monoclinic As3K5Sn (P21/c) by mBJ -> calculated energy band gap 1.81 eV
In3SbS2Se4 (Cm), +0.5% uniaxial strain along [100] by PBE+D3(BJ) -> harmonic average of the effective mass of holes over crystal directions 0.557 m0, strain energy 0.096 meV/atom, σ_uniaxial (tensile > 0) 0.266 GPa
MgHgZn2S4 (P3m1), P3m1 order with 30% unlike pairs by WC (remark: doubtful: it includes the strain energy of another functional's geometry) -> heat of formation -0.79 eV/atom
tetragonal NaPb3 (P4/mmm), -0.75% biaxial strain in the (110) plane by GGA-PBEsol -> average in-plane stress (tensile positive) -0.257 GPa
tetragonal Ge3La2Ni4P (P4mm) by GGA-PBE -> magnetic moment per atom 0.00 Bohr magnetons per atom
brookite TiO2 (Pbca), -0.8% biaxial strain in the (010) plane by PET-MAD-S 1.6 (machine-learned potential) -> strain energy 1.102 meV/atom, average in-plane stress (tensile positive) -2.066 GPa
tetragonal O6PbSn2Sr (P4/mmm) by r²SCAN -> calculated minimum vertical band gap 3.116 eV
monoclinic Ag3FeNi2O6 (C2/m) by r²SCAN -> magnetic moment per atom 0.58 Bohr magnetons per atom
rhombohedral GeTe2Zn (R-3m) by LDA (remark: without LO-TO splitting) -> highest Γ-point phonon frequency 168 cm^-1
trigonal Ge2SnTe3 (P3m1) by GGA-PBEsol -> a-axis length 4.244 angstrom, unit cell dimension c 10.60 angstrom, mass per unit volume 6.495 g/cc, mean nearest-neighbour distance 2.913 angstrom
orthorhombic AlGa5P6 (C222), +2.4% biaxial strain in the (001) plane by r²SCAN -> conduction-band effective mass 0.31 m0
tetragonal ordered Mg0.5Zn0.5O (P-4m2), +1% biaxial strain in the (001) plane, other dimensions held by rigid-ion Morse (force field) -> strain energy 1.975 meV/atom, average in-plane stress (tensile positive) 2.632 GPa
trigonal MoPtSe2Te2 (P3m1) by LDA (VWN) -> density of states N(E) averaged over approximately EF ± 0.2 eV 0.521 states/eV per atom
SnSiO4 (P2) by MACE-MPA-0+D3(BJ) (machine-learned potential) (remark: without LO-TO splitting) -> highest Γ-point phonon frequency 1016 cm^-1
GaAlAsSb (R3m), +1% uniaxial strain along [0001] by PBE+D3 -> calculated minimum vertical band gap 0.371 eV
tetragonal NbO4Ti (P-4m2), on the lattice of ScNbO4 by GGA-PBEsol -> density of states N(E) averaged over approximately EF ± 0.2 eV 0.684 states/eV per atom, spin polarization around the Fermi energy 85.00 %, maximum site-projected spin moment 0.474 μ_B
wurtzite aluminium antimonide by r²SCAN -> atomic volume 29.6 A^3/atom [expt.: AlSb (F-43m): volume 28.86 Å³/atom (diffraction)]
SnSi4Ge5 (Cm), +2.4% uniaxial strain along [001], other dimensions held by PBE+rVV10L (remark: doubtful: the gap is so narrow that the bands may be inverted) -> harmonic average of the effective mass of holes over crystal directions 0.094 m0
tetragonal MgO2Sn (P4/nmm) by r²SCAN+rVV10 -> conduction-band effective mass 0.51 m0
monoclinic NbO10PTa2 (Pm) by GGA-PBE -> mass per unit volume 5.744 g/cc, mean nearest-neighbour distance 1.779 angstrom, a-axis length 4.026 angstrom, b 3.789 angstrom, unit cell dimension c 12.24 angstrom, lattice angle β of the conventional cell 90.53 degrees
MnFe2CoNi8 (C2/m), -1% uniaxial strain along [100] by GGA-PBE -> longest center-to-vertex distance in the Mn coordination polyhedron 2.528 angstrom, average Poisson strain 0.275 %
zinc-blende Sn0.5Ge0.5 by GGA-PBEsol -> atomic volume 30.2 A^3/atom
MgSnS2, sheet, +4% uniaxial strain along a shortest lattice vector by GGA-PBE -> strain energy 5.349 meV/atom, 2D uniaxial stress σ (positive in tension) 1.252 N/m
rhombohedral ordered Cd0.5Zn0.5Te (R3m) by r²SCAN -> lowest optical-branch frequency at the BZ center (negative for an imaginary mode) 35.91 cm^-1